Within hybrid DFT (HSE06), orthorhombic Sc6GaN7 (Immm) is found to have a lowest ω_opt(Γ) (< 0 if imaginary) of 56.32 1/cm.

rhombohedral BiAlO3 (R3c) was studied in DFT-PBEsol, where its second-order elastic constant C33 equals 232.6 GPa, its second-order elastic constant C44 equals 71.70 GPa, its polycrystalline Poisson's ratio ν (Hill average) equals 0.257, its longitudinal wave velocity of the polycrystalline aggregate equals 5.405 km s⁻¹, its transverse wave speed cT in a polycrystalline solid equals 3.090 km s⁻¹ and its θD from elastic constants equals 459.7 K.

monoclinic ordered KLu2Ta0.5Nb0.5O6 (Cm) was studied in r²SCAN+D3(BJ) (remark: doubtful: it includes the strain energy of another functional's geometry), where its heat of formation equals -3.34 eV atom⁻¹.

stannite Cu2ZnSiTe4 (I-42m) was studied in DFT-PBEsol, where its V/N equals 26.0 A^3/atom.

Within hybrid DFT (HSE06), monoclinic TlCu3S2 (C2/m) is found to have a calculated energy gap of 1.21 eV.

orthorhombic PbLaKSeTe2 (Cmcm) was studied in hybrid DFT (HSE06), where its calculated minimum vertical band gap equals 1.528 eV.

Within DFT (r2SCAN), rhombohedral ZnAlAsS (R3m) is found to have an a-axis lattice constant of 3.930 Å, a unit-cell parameter c of 19.07 Å, a ρ of 3.894 g/cm3, an average nearest-neighbor distance of 2.358 Å, a shortest S–neighbor distance in the first coordination shell of 2.304 Å and a maximum distance from S to its first-shell neighbors of 2.413 Å.

In experiments on unstrained Ba3SrTa2O9 (P63/mmc), the volume is 16.34 Å³/atom (diffraction). Within DFT (r2SCAN), trigonal Ba3SrTa2O9 (P-3m1) (biaxial ε∥ = -1%, (0001) plane) is found to have a V/N of 15.4 A^3/atom.

Within DFT-PBEsol, orthorhombic Ti2TaSi6 (C222) (remark: without LO-TO splitting) is found to have an ω_max(Γ) of 407 1/cm.

tetragonal YPt2Cu (I4/mmm) was studied in BEEF-vdW, where its heat of formation equals -0.79 eV atom⁻¹.

monoclinic Mo3Te2SSe3 (Cm) was studied in DFT (LDA) (remark: doubtful), where its average electron effective mass equals 0.55 mₑ.

Within DFT (r2SCAN), tetragonal Ga3PSb2 (I-4m2) is found to have a lowest ω_opt(Γ) (< 0 if imaginary) of 55.35 1/cm, a lattice thermal conductivity (κxx + κyy + κzz)/3 at room temperature of 20.22 W/(m K), an in-plane (⊥ c) lattice thermal conductivity at room temperature of 22.05 W/(m K) and a directionally averaged lattice thermal conductivity at room temperature without isotope scattering of 20.71 W/(m K).

trigonal VNbCSn (P-3m1) was studied in DFT-PBEsol, where its second-order elastic constant C33 equals 274.6 GPa, its second-order elastic constant C44 equals 95.90 GPa, its polycrystalline Poisson's ratio ν (Hill average) equals 0.278, its longitudinal wave velocity of the polycrystalline aggregate equals 5.981 km s⁻¹, its transverse wave speed cT in a polycrystalline solid equals 3.319 km s⁻¹ and its θD from elastic constants equals 452.3 K.

In experiments on RhPdO2 (R-3m), the resistivity is 10 μΩ cm (in the basal plane, 300 K, ion-beam-patterned bar). delafossite RhPdO2 was studied in DFT-PBEsol, where its room-temperature resistivity equals 10.1 micro-ohm cm.

Within DFT (r2SCAN), YScIn2N4 (Pmm2) (-2% uniaxial strain along [001]) is found to have a calculated minimum vertical band gap of 2.216 eV.

Within DFT-PBEsol, tetragonal Pd2Ni (I4/mmm) (uniaxial strain ε = +1% along [001]) is found to have a net magnetic moment μ of 0.47 μB per atom.

Within DFT (r2SCAN), tetragonal RuPt (P4/nmm) is found to have a heat of formation of -0.04 eV atom⁻¹.

Rb2PdCuF6 (Fm-3m) was studied in DFT (LDA), where its net magnetic moment μ equals 0.00 μB per atom.

trigonal ZnIr2Sn2 (P-3m1) was studied in hybrid DFT (HSE06), where its calculated energy gap equals 0.00 eV.

Within DFT (r2SCAN), orthorhombic La2PdSi (Amm2) is found to have a DOS within ~0.2 eV of EF of 0.562 states/eV per atom, an avg. Fermi velocity vF of 2.392 10⁵ m/s, an intraband plasma frequency ωp (isotropic average) of 1.668 eV and a directionally averaged resistivity–mean free path product of 45.68 10⁻¹⁶ Ω m².

rhombohedral ordered ZnS0.5Te0.5 (R3m) was studied in M06-SX, where its calculated minimum vertical band gap equals 1.313 eV.

Within PET-OMAD-S (machine-learned potential), TaAu (P4/nmm) (+2.4% uniaxial strain along [100]) is found to have an E(ε) − E(0) of 4.354 meV atom⁻¹ and a uniaxial stress (tension positive) of 3.102 GPa.

Within DFT (LDA), hexagonal TaIrCo (P63/mmc) is found to have a calculated energy gap of 0.00 eV.

tetragonal TiVSi (P4/nmm) (uniaxial strain ε = +1% along [100]) was studied in hybrid DFT (HSE06), where its V/N equals 14.1 A^3/atom.